At the SevenNet-0 (machine-learned potential) level, ordered Si0.5Ge0.5 in Cm (+1.2% biaxial strain in the (001) plane) shows an average volume per atom of 22.2 Å3/atom.
At the r²SCAN level, Sn2Cd2GeO8 in C2/m shows an electron effective mass of 0.22 m0.
At the WC level, PtNi3 in Pm-3m (on the lattice of Ni3Fe) shows a calculated E_gap of 0.00 eV.
At the PBE+U level, VCuNaO4 in P4_322 shows a lattice parameter along the a axis of 6.288 Å and a lattice parameter c of 7.951 Å.
According to WC, NiMo2 in P-3m1 has a N(E) within ~0.2 eV of EF of 1.091 states/eV per atom and an average band velocity magnitude at EF of 3.671 10⁵ m/s.
At the GGA-PBEsol level, TiHf5N6 in P4/mmm (+2% uniaxial strain along [100]) shows a N(E) within ~0.4 eV of EF of 0.337 states/eV per atom, an E(ε) − E(0) of 4.980 meV/atom and a uniaxial stress (+ tensile, − compressive) of 7.295 GPa.
At the SevenNet-0 (machine-learned potential) level, stannite copper cadmium tin sulfide shows an average volume per atom of 21.8 Å3/atom.
At the GGA-PBE level, ordered Ga1.5Al0.5O3 in Cm (-3.6% uniaxial strain along [010], other dimensions held) (remark: doubtful) shows a mh* (harmonic average over directions) of 3.304 m0.
According to GGA-PBEsol, Cs2HgBr4 in P21 (on the lattice of Cs2HgI4) has an electron effective mass of 0.60 m0.
As measured, Cs2TiCl6 (Fm-3m) has an optical gap of 2.54 eV (film, optical absorption onset). According to GGA-PBE, vacancy-ordered double perovskite cesium hexachlorotitanate (+1.5% shear strain between [110] and [001]) has a calculated E_gap of 2.23 eV.
At the SevenNet-0 (machine-learned potential) level, ordered V3Sn0.5Ge0.5 in Pm-3 (-3% biaxial strain in the (001) plane) shows an E(ε) − E(0) of 18.78 meV/atom and an average in-plane normal stress (+ tensile, − compressive) of -7.878 GPa.
According to PET-OMat-S (machine-learned potential), Ca3CTe in Pm-3m (remark: without LO-TO splitting) has a highest optical phonon frequency at Γ of 349 1/cm.
At the r2SCAN+rVV10 level, ordered Hf0.5Ti0.5Si2 in Amm2 shows a N(E) within ~0.2 eV of EF of 0.210 states/eV per atom.
In the lab, GeO2 (P42/mnm) shows a shear modulus of 150 GPa (tetragonal, isotropic average), a Young's modulus of 378 GPa (tetragonal, isotropic average), a C11 of 337.2 GPa (rutile structure, 298 K), a C12 of 188.2 GPa (rutile structure, 298 K) and a C13 of 187.4 GPa (single crystal, ultrasonics). According to RPBE, rutile germanium dioxide has a Hill shear modulus of 120.5 GPa, a Young's modulus (Voigt–Reuss–Hill average) of 299.4 GPa, a C11 of 244.6 GPa, a C12 of 129.8 GPa and a C13 of 145.8 GPa.
Experimentally, Ni3P2O8 (P21/c) at ambient pressure has a band gap of 4.74 eV (powder, diffuse reflectance). At the HSE06 level, sarcopside-type Ni3P2O8 (at 6 GPa) shows a calculated E_gap of 4.92 eV.
According to GGA-PBEsol, ordered AlP0.5As0.5 in P-4m2 has an average volume per atom of 21.7 Å3/atom.
At the r²SCAN level, Al2NbTi3C2 in P3m1 shows a calculated E_gap of 0.00 eV.
Measurements on MnSe (NaCl type, Fm-3m) find a band gap of 2.5 eV. According to BLYP, MnSe in P63/mmc has a calculated E_gap of 0.30 eV.
At the GGA-PBEsol level, Ti4Zr3N7 in C2/m shows a N(E) within ~0.4 eV of EF of 0.400 states/eV per atom, a Hill shear modulus of 170.1 GPa and a Young's modulus (Voigt–Reuss–Hill average) of 422.8 GPa.
At the GGA-PBEsol level, Cu2PtAl in P2/m shows a calculated E_gap of 0.00 eV.
At the GGA-PBEsol level, NiAg2GeO4 in Pmm2 (+1% biaxial strain in the (001) plane) shows a N(E) within ~0.2 eV of EF of 0.296 states/eV per atom, a degree of spin polarisation around EF of 22.00 %, a largest single-site spin moment (m_max) of 0.507 μ_B, an E(ε) − E(0) of 1.729 meV/atom and an average in-plane normal stress (+ tensile, − compressive) of 2.468 GPa.
At the GGA-PBEsol level, AlGaO3 in R3m shows an electron effective mass of 0.32 m0.
At the SCAN level, rock-salt YN in Fm-3m (+1.6% biaxial strain in the (001) plane) shows an E(ε) − E(0) of 9.218 meV/atom and an average in-plane normal stress (+ tensile, − compressive) of 5.541 GPa.
Measurements on ZrO2 (Fm-3m) find a volume of 10.99 Å³/atom (diffraction). According to GGA-PBE, cubic zirconia has an average volume per atom of 11.3 Å3/atom.